Computed values

compound; space group; system; experiment; functional; remark; result
Cd7ZnTe8; F-43m; Sb on Te's site; -; the study of a defect (r2SCAN+rVV10, along one configuration coordinate); -; acceptor-related photoluminescence bandwidth (room temperature) 0.17 eV
delta-AuSn; P63/mmc; (10-10) surface; -; r²SCAN; -; surface formation energy 0.6 J/m²
Cu2MgSiS4; Pmn2_1; -; volume = 18.83 Å³/atom (293 K, diffraction); r2SCAN+rVV10; -; average volume per atom 18 Å³ per atom
K8Pb3HgCl16; C2/m; -; -; r2SCAN+rVV10; -; magnetic moment per atom 0.0 μB per atom
CaNi2As2; I4/mmm; -; -; r2SCAN+rVV10; -; enthalpy of formation -0.7 eV per atom
Zn35MoO36; Cm; -; -; r²SCAN; -; "max. atomic moment 1.52 μ_B; magnetization 0.04 T"
ZrRh3B; Pm-3m; -; -; r²SCAN; +1.50 eV on another face; E_ads(H) − E_ads(S) (r2SCAN) 2.83 eV
Cs2SnTe5; I4/mcm; -; -; r²SCAN; -; B0 16 GPa
Ba6Pt3Au; P2_1/m; -; -; r²SCAN; -; magnetic moment per atom 0.0 μB per atom
Cs6K3AlSb4(10-12); P6_3/mmc; -; -; r2SCAN+rVV10; -; ionization potential (IP) 2.2 eV
Cd2GeP4(001); Pnma; -; -; RPBE; on (001), C nearest to Cd, O to Cd and P; E_ads(dissociated CO2, adjacent fragments, RPBE) 1.35 eV
Fe3Ni3Pt2; Pmmm; (100) surface; -; r²SCAN; -; surface formation energy 2.4 J/m²
Fe6Ge2B; P-62m; -; -; r²SCAN; -; magnetic moment per atom 1.5 μB per atom
K3SbS4; I-43m; no spin; -; HSEsol; -; calculated E_gap 3.4 eV
Ti2GaGe3; Amm2; -; -; r²SCAN; -; mean E_vac for a set of vacancies 1.31 eV
AgGaO2; I-42d; -; -; r²SCAN; -; "ρ_calc 6.43 g/cm³; crystal binding energy relative to isolated atoms 4.18 eV per atom"
PrAgAl2; R-3m; -; -; r²SCAN; -; "ρ_calc 6.07 g/cm³; energy above the convex hull of competing phases 16 meV/atom; total density of states (TDOS) at EF 0.55 per eV per atom"
brownmillerite Sr2In2O5; -; neutral missing O atom (VO); -; r²SCAN; -; change in net spin moment caused by a single vacancy 0.00 μ_B
RuSn(100); Pm-3m; -; -; r²SCAN; -; surface formation energy 1.3 J/m²
InTe2(140); Pnnm; -; -; r2SCAN+rVV10; perhaps lowered by a distortion; surface formation energy 0.3 J/m²
MgTe2O5; Pbcn; -; -; HSE06; -; calculated E_gap 3.4 eV
L12 ScPt3; -; -; -; r2SCAN+rVV10; -; magnetic moment per atom 0.0 μB per atom
ordered MgGe0.5Si0.5N2; Pc; -; -; a search for surface states (r2SCAN); may differ on a face or cut of like energy; semilocal-DFT surface bandgap 1.99 eV
Mn3WO6; R-3; -; -; r2SCAN+rVV10; -; "shear modulus of elasticity 48 GPa; Young's modulus 130 GPa"
Li2PtIn(111); F-43m; -; -; r²SCAN; -; surface formation energy 0.8 J/m²
ScAsTe; P4/nmm; -; -; r2SCANh; -; magnetic moment per atom 0.0 μB per atom
ZrPdSn(100); Pnma; -; -; r²SCAN; perhaps lowered by a distortion; surface formation energy 1.6 J/m²
Mn6Fe7; R-3m; -; -; r²SCAN; -; "shear modulus of elasticity 83 GPa; Young's modulus 202 GPa"
GeAs4Se8; F-43m; As interstitial (As_i); -; a hydrogen-like model (on r2SCAN+rVV10's band mass); a hydrogen-like estimate; DD-RSH-CAM donor ionization energy 0.00 eV
Hg3Se2S; Imm2; -; -; GGA-PBEsol; -; "ρ_calc 7.93 g/cm³; energy above the convex hull of competing phases 3 meV/atom; total density of states (TDOS) at EF 0.01 per eV per atom"
CoIn8V7O32; Fmm2; -; -; r²SCAN; the magnetic order is undecided; magnetic moment per atom 0.1 μB per atom
KBa8Ag7Te8F8(100); I-4m2; -; -; r2SCAN+rVV10; -; surface formation energy 0.7 J/m²